At the SevenNet-0 (machine-learned potential) level, tetragonal MoCrNi2 [P4/mmm] shows a bulk modulus B0 of 269 GPa.
At the PBEsol level, WZ indium(III) phosphide (+1.6% uniaxial strain along [1-100]) shows an avg. transverse strain εT of -0.432 %.
At the PBEsol level, orthorhombic InGaAl3P5 [Imm2] (+2.4% biaxial strain in the (010) plane) shows a unit-cell edge length a of 4.012 Å, a lattice constant b of 3.867 Å, a lattice parameter c of 28.40 Å, a mass density of 3.169 g/cm3, an average distance from each atom to its closest neighbor of 2.404 Å and a minimum first-shell coordination distance d_min of In of 2.531 Å.
According to PBE, TiMoN [P21/c] has a ΔHf of -0.96 eV/atom.
At the Stillinger-Weber (force field) level, Hg2ZnS3 [I-4m2] shows a modulus of rigidity (Hill average) of 21.68 GPa, a Hill-averaged Young's modulus of 59.30 GPa, an elastic stiffness c11 of 118.3 GPa, an elastic stiffness c12 of 49.88 GPa, an elastic stiffness c13 of 59.78 GPa and an elastic stiffness c33 of 96.82 GPa.
At the PBE level, sinoite (disilicon dinitride oxide) (-1% uniaxial strain along [001]) (remark: without LO-TO splitting) shows an ω_max(Γ) of 1041 1/cm.
According to LDA, InGa3Sb3As [Cm] (remark: without LO-TO splitting) has an ω_max(Γ) of 248 1/cm.
According to MACE-MPA-0 (machine-learned potential), PtSi5C5Sn [P3m1] has a ΔHf of -0.03 eV/atom.
According to PBEsol, trigonal Cu2InAlO4 [P-3m1] (+2% biaxial strain in the (10-10) plane) has a lattice parameter c of 11.74 Å, a mass density of 5.768 g/cm3, an average distance from each atom to its closest neighbor of 1.910 Å, a minimum first-shell coordination distance d_min of Al of 1.958 Å, a maximum distance from Al to its first-shell neighbors of 2.023 Å and a strain perpendicular to the (10-10) plane of -1.842 %.
At the GLLB-SC level, rhombohedral sodium yttrium fluoride (NaYF4) [R-3m] (at 7.5 GPa) shows a calculated minimum direct band gap of 12.47 eV.
Measurements on C (diamond, Fd-3m) find a smallest direct gap of 7.2 eV (298 K). According to GW (G0W0@PBEsol), 4H diamond (carbon) has a calculated minimum direct band gap of 7.013 eV.
According to PBEsol, LiZn2O3 [C2/c] has an average first-shell bond length around the Zn site of 2.064 Å.
According to PBE, tetragonal BaSnHf2O6 [P4/mmm] (remark: doubtful: it includes the strain energy of another functional's geometry) has a ΔHf of -2.96 eV/atom.
According to MACE-MPA-0 (machine-learned potential), trigonal MgCuSSe [P3m1] has a modulus of rigidity (Hill average) of 10.59 GPa, a Hill-averaged Young's modulus of 29.81 GPa, an elastic stiffness c11 of 74.21 GPa, an elastic stiffness c12 of 51.16 GPa, an elastic stiffness c13 of 40.27 GPa and an elastic stiffness c33 of 75.10 GPa.
At the PBEsol level, La4PdNiO8 [C2/m] (remark: not the ground state) shows a D(E) averaged from about 0.4 eV below to about 0.4 eV above EF of 0.197 states/eV per atom, a spin polarization near the Fermi level of -17.72 % and a largest local magnetic moment (spin contribution) of 0.924 μB.
At the PET-MAD-S 1.6 (machine-learned potential) level, monoclinic Hf2ZrTiN4 [Cm] (-3% biaxial strain in the (001) plane) shows an elastic strain energy of 30.32 meV per atom and a half-trace of the in-plane stress tensor (compression negative) of -15.11 GPa.
According to PBE+D3(BJ), hexagonal ordered In0.5Ga0.5Se [P6_3mc] (-1.5% biaxial strain in the (0001) plane, other dimensions held) has an average distance from each atom to its closest neighbor of 2.555 Å, a minimum first-shell coordination distance d_min of Ga of 2.498 Å and a maximum distance from Ga to its first-shell neighbors of 2.608 Å.
When ScP (Fm-3m) is measured, the volume is 18.74 Å³/atom (diffraction). At the PET-OMat-S (machine-learned potential) level, rocksalt scandium phosphide shows a cell volume per atom of 18.8 Å3/atom.
At the MACE-MPA-0 (machine-learned potential) level, Pt6SnGeSi [P-6] shows a cell volume per atom of 16.2 Å3/atom.
According to PBEsol, a 2D sheet of ordered WSe1.5Te0.5 has a directionally averaged hole effective mass (harmonic mean) of 0.440 mₑ.
At the PBEsol level, IrNi2Cu [P4/mmm] shows a calculated energy band gap of 0.00 eV.
At the r2SCAN level, Ti6CN5 [P2/m] (+3% uniaxial strain along [010], other dimensions held) shows a calculated energy band gap of 0.00 eV.
According to PBEsol, cubic Ac2ZnSn [Fm-3m] (+0.5% biaxial strain in the (001) plane) has a cell volume per atom of 30.9 Å3/atom.
According to PBEsol, rhombohedral Ta3V3GaGe [R3] (+1.5% biaxial strain in the (10-10) plane) has a D(E) averaged from about 0.2 eV below to about 0.2 eV above EF of 1.461 states/eV per atom, an elastic strain energy of 2.333 meV per atom and a half-trace of the in-plane stress tensor (compression negative) of 2.021 GPa.
According to r2SCAN, PtCoO2 delafossite (-1.5% uniaxial strain along [11-20]) has a D(E) averaged from about 0.2 eV below to about 0.2 eV above EF of 0.133 states/eV per atom and a uniaxial stress (+ tensile, − compressive) of -4.661 GPa.
Experiment gives unstrained CsI (Pm-3m) a volume of 47.62 Å³/atom (diffraction). According to SCAN, CsCl-type cesium iodide [Pm-3m] (-3.6% biaxial strain in the (110) plane) has a cell volume per atom of 46.2 Å3/atom.
At the r2SCAN level, tetragonal LiBPbO4 [I-4] shows an electron band mass of 0.61 mₑ.
At the PBEsol+U level, orthorhombic Mg2SeSO8 [Amm2] shows an electron band mass of 0.65 mₑ.
According to PBEsol, PbZnSeTe [R3m] has a cell volume per atom of 25.4 Å3/atom.
At the revPBE level, hexagonal Fe2PI [P-6m2] shows a D(E) averaged from about 0.2 eV below to about 0.2 eV above EF of 1.068 states/eV per atom, a mean Fermi speed of 2.322 10⁵ m/s, a spin polarization near the Fermi level of -35.41 % and a largest local magnetic moment (spin contribution) of 2.090 μB.
According to PBE, RuCo2NiSi8 [C2/m] (+1% biaxial strain in the (010) plane, other dimensions held) (remark: doubtful: the average over energy may be far from the value at the Fermi level itself, and can even change the other way) has a D(E) averaged from about 0.4 eV below to about 0.4 eV above EF of 0.387 states/eV per atom.
According to PBE, TaCrAlC [P63mc] has a D(E) averaged from about 0.2 eV below to about 0.2 eV above EF of 0.545 states/eV per atom.